tetragonal In2GaAlN4 (space group I-4) was studied in WC, where its calculated smallest valence-to-conduction band gap at the same k-point equals 0.940 eV.
Within PBE+D3(BJ), trigonal WSSe (space group P-3m1) (+0.75% [11-20] uniaxial strain) is found to have a calculated smallest valence-to-conduction band gap at the same k-point of 1.671 eV. Experiment gives WSSe (alloy, P63/mmc) an optical gap of 1.77 eV (1 layer, micro-photoluminescence peak).